DFT results

[PET-OMat-S (machine-learned potential)] RuNbS₄ (P6̄m2, no. 187) (remark: doubtful: it includes the strain energy of another functional's geometry): heat of formation = -0.6 eV atom⁻¹
[DFT-PBE] GeSc₂Se₂Te₂ (Imm2, no. 44): heat of formation = -1.0 eV atom⁻¹
[DFT-PBEsol] YSc₂InN₄ (I4̄m2, no. 119): heat of formation = -1.4 eV atom⁻¹
[SevenNet-l3i5+D3(BJ) (machine-learned potential)] SnCdO₂ (P2₁/m, no. 11): heat of formation = -1.1 eV atom⁻¹
[SCAN] RuRh (R3̄m, no. 166): heat of formation = 0.1 eV atom⁻¹
[PBEsol+D3(BJ)] GaTe (R3m, no. 160) (remark: doubtful: it includes the strain energy of another functional's geometry): heat of formation = -0.2 eV atom⁻¹; vs experiment: GaTe (C2/m): formation enthalpy -78.8 kJ/mol (298 K, calorimetry)
[DFT (LDA)] Pb₂Bi₂Te₅ (P3̄m1, no. 164): heat of formation = -0.2 eV atom⁻¹; vs experiment: formation enthalpy -225 kJ/mol
[r2SCAN+rVV10] ordered WS₁.₂₅Te₀.₇₅ (Pm, no. 6) (remark: doubtful: it includes the strain energy of another functional's geometry): heat of formation = -0.6 eV atom⁻¹
[TPSS] TaVS₅ (I4mm, no. 107) (remark: doubtful: it includes the strain energy of another functional's geometry): heat of formation = -0.4 eV atom⁻¹
[DFT-PBE] ordered Hf₀.₅Zr₀.₅NbO₄ (Pmm2, no. 25) (remark: doubtful: it includes the strain energy of another functional's geometry): heat of formation = -2.9 eV atom⁻¹
[TPSS] CuSbSe2 (P3m1) (remark: doubtful: it includes the strain energy of another functional's geometry): heat of formation = 0.0 eV atom⁻¹; vs experiment: CuSbSe2 (Pnma): formation enthalpy -98.5 kJ/mol (298 K, EMF)
[PET-OMat-S (machine-learned potential)] InBPSb (R3m, no. 160): heat of formation = 0.1 eV atom⁻¹
[PET-OMat-S (machine-learned potential)] CoPd₂Si₆ (P3̄m1, no. 164): heat of formation = -0.3 eV atom⁻¹
[RPBE] Ca₂AuAlO₄ (P4/mmm, no. 123): heat of formation = -1.8 eV atom⁻¹
[SevenNet-l3i5 (machine-learned potential)] LuY (R3̄m, no. 166): heat of formation = 0.0 eV atom⁻¹
[optB88-vdW] ordered CdSe₀.₂Te₀.₈ (R3m, no. 160) (remark: doubtful: it includes the strain energy of another functional's geometry): heat of formation = -0.4 eV atom⁻¹
[DFT-PBE] YSc₄N₅ (R3̄m, no. 166) (remark: doubtful: it includes the strain energy of another functional's geometry): heat of formation = -1.8 eV atom⁻¹
[MACE-MPA-0 (machine-learned potential)] Ti₃Mn₃Sn₂ (P6̄m2, no. 187): heat of formation = -0.1 eV atom⁻¹
[DFT-PBEsol] LaYTa₂O₈ (P2, no. 3): heat of formation = -3.3 eV atom⁻¹
[WC] NiMn (P-6m2) (remark: not the ground state; doubtful): heat of formation = 0.1 eV atom⁻¹
[SCAN] HgZn3S3Se (P3m1) (remark: doubtful: it includes the strain energy of another functional's geometry): heat of formation = -0.7 eV atom⁻¹
[DFT-r2SCAN] WFeB₈ (C2/m, no. 12) (remark: doubtful: it includes the strain energy of another functional's geometry): heat of formation = -0.1 eV atom⁻¹
[DFT-PBEsol] ScBiO₂Te (I4mm, no. 107): heat of formation = -1.9 eV atom⁻¹
[DFT-PBEsol] ordered ZrGe₀.₅Si₀.₅O₄ (I4̄, no. 82): heat of formation = -2.9 eV atom⁻¹
[DFT-PBEsol] post-perovskite CaRuO₃: heat of formation = -1.9 eV atom⁻¹
[DFT-PBEsol] RhNiAl₂ (C2/m, no. 12): heat of formation = -0.6 eV atom⁻¹
[PBE+D3(BJ)] LiMgSb (P4/nmm, no. 129): heat of formation = -0.5 eV atom⁻¹
[DFT-PBE] tetragonal WO3 (P4/ncc) (remark: doubtful: it includes the strain energy of another functional's geometry): heat of formation = -2.2 eV atom⁻¹; vs experiment: WO3 (P21/c): formation enthalpy -842.9 kJ/mol
[DFT-PBEsol] Cd₂HgSTe₂ (P3m1, no. 156): heat of formation = -0.3 eV atom⁻¹
[DFT-PBEsol] KCu₃O₂ (R3̄m, no. 166): heat of formation = -0.6 eV atom⁻¹
[DFT-PBE] ordered Cd₀.₅Hg₀.₅BeSe₂ (P3m1, no. 156): heat of formation = -0.5 eV atom⁻¹
[PBE+D3(BJ)] InBNP (P6̄m2, no. 187): heat of formation = 0.4 eV atom⁻¹